First-principles data

Crystal; Symmetry; System; measured; Method; Remark; Result
zinc telluride (ZnTe); F-43m; (110) face, thickness t = 6.5 Å; ZnTe (cubic, F-43m): electron affinity = 3.53 eV (298 K); WC; -; electron affinity (EA) 3.54 eV
ordered Ga0.5Al0.5N; P3m1; -; -; r²SCAN+rVV10; -; "G_H 121.9 GPa; Young's modulus (Voigt–Reuss–Hill average) 305.7 GPa; C11 387.1 GPa; C12 139.3 GPa; C13 101.3 GPa; C33 407.5 GPa"
Ti8Si5Ge3; P2/m; -; -; PBEsol; -; density of states within about 0.4 eV of the Fermi energy 0.572 states/eV per atom
MoB4; Immm; neutral Mo vacancy, 40-atom cell; -; revPBE; -; density of states within about 0.4 eV of the Fermi energy 0.171 states/eV per atom
YCI; C2/m; -; -; LDA; -; formation energy from the elements -1.14 eV per atom
ordered Al0.5Ga0.5Sb; P-4m2; -; -; PBE0; doubtful: it includes the strain energy of another functional's geometry; E_mix (ref. GaSb and AlSb, both F-43m) 2.447 meV/atom
ferroelectric orthorhombic zirconium dioxide; -; (100) face, thickness t = 7.9 Å; -; LDA; -; ionization potential (IP) 7.61 eV
PaSO; F-43m; -; -; PBEsol; doubtful: the cell and its end members may not have kept one structure; E_mix (ref. PaO2 and PaS2, both Fm-3m) 506.2 meV/atom
tetragonal bismuth chloride oxide; P4/nmm; two-dimensional structure, 3 monolayers; -; r²SCAN+D4; -; ionization potential (IP) 7.82 eV
1T-TaS2; P-3m1; sheet, 1 layer; -; PBE+D3(BJ); -; "average distance from each atom to its closest neighbor 2.472 Å; separation of the outermost nuclei along the surface normal 3.087 Å; a 3.345 Å"
Zn2BVAs4; I-4; substitutional Ge impurity at the B site, substituted fraction x = 1/4; -; SevenNet-0 (machine-learned potential); -; energy of substitution -0.55 eV
Mg2CdHg2S2Te3; Cm; -; -; SevenNet-0 (machine-learned potential); -; "G_H 12.15 GPa; Young's modulus (Voigt–Reuss–Hill average) 32.99 GPa; highest Γ-point phonon frequency of the simulation cell 288.6 cm^-1; E_mix (ref. Cd3Hg2S2Te3 and Mg3Hg2S2Te3, both Cm) -2.404 meV/atom"
CoNi3Si8; Pm-3m; As substituting for Si, 6.25% As; -; LDA; -; density of states within about 0.4 eV of the Fermi energy 0.231 states/eV per atom
GeBi2Se2Te2; R3m; -; -; LDA; without LO-TO splitting; highest-frequency Γ mode without LO–TO splitting 188 cm^-1
Mo2Se3Te; Pmn21; -; Mo2Se3Te (alloy, P63/mmc): optical gap = 1.42 eV (1 layer, photoluminescence peak); HSE06; -; "calculated largest spacing between adjacent energy levels near the Fermi level 1.172 eV; calculated electronic gap between occupied and empty levels 1.172 eV"
Pb2HfRuO6; P4/mmm; -; -; PBE; -; formation energy from the elements -1.75 eV per atom
HfMoN2 (hafnium molybdenum nitride); P-6m2; neutral N vacancy (next to 3 Hf and 2 Mo), relative to the pure elements, supercell of 32 atoms; -; LDA; doubtful: it includes the strain energy of another functional's geometry; E_form 3.22 eV
NiSeS; P21/c; (001) surface, 5.7 Å film; -; PBEsol; -; workfunction 5.02 eV
ordered W0.5Mo0.5; P21/m; (001) face, thickness t = 5.1 Å; -; PBEsol; -; surface energy 3.63 J/m2
ordered InTe0.5S0.5; -; two-dimensional structure; -; HSE06@PBE; -; ionization potential (IP) 5.61 eV
SnGe3Si2N8; Pm; -; -; HSE06@PBE; -; calculated band gap 3.34 eV
ordered Si0.25Ge0.75O2; P3; -; -; rigid-ion Morse (force field); -; highest Γ-point phonon frequency of the simulation cell 1104 cm^-1
wurtzite aluminum nitride; P63mc; (10-10) face, thickness t = 13.5 Å; AlN (P63mc): electron affinity = 1.9 eV; vdW-DF-cx; -; electron affinity (EA) 2.89 eV
Sr-Li compound Sr3Li; Fm-3m; -; -; PET-OMAD-S (machine-learned potential); -; cell volume per atom 44.9 Å³/atom
2H-tin disulfide; -; -; -; LDA; -; cell volume per atom 21.4 Å³/atom
zinc-blende SnC; F-43m; -; -; PBEsol; -; cell volume per atom 16.3 Å³/atom
Ti-Ta compound TiTa; Cmmm; (100) face, thickness t = 6.5 Å; -; PBE; -; workfunction 3.54 eV
wurtzite copper(I) chloride; -; (11-20) face, thickness t = 7.5 Å; -; PBE+D3(BJ); -; ionization potential (IP) 5.28 eV
t-hafnia; -; (100) face, thickness t = 8.9 Å; HfO2 (phase not stated): electron affinity = 2.5 eV; PBE; -; electron affinity (EA) 1.79 eV
Sb2STe2; R3m; substitutional Br impurity at the Te site (6-fold site), substituted fraction x = 1/14; -; PBE+D3(BJ); -; "a 4.158 Å; cell length c 28.86 Å; ⟨d_NN⟩ (dopant site, 6-fold coordination) 3.209 Å; lattice volume change on a per-atom basis 0.239 %"
ordered Sn0.125Si0.375Ge0.5; P-43m; neutral Ge vacancy, relative to the pure elements, supercell of 32 atoms; -; r²SCAN; -; E_form 2.43 eV
Ti2Pt2SiGe; P-4m2; -; -; GW (G0W0@PBE); -; calculated band gap 1.28 eV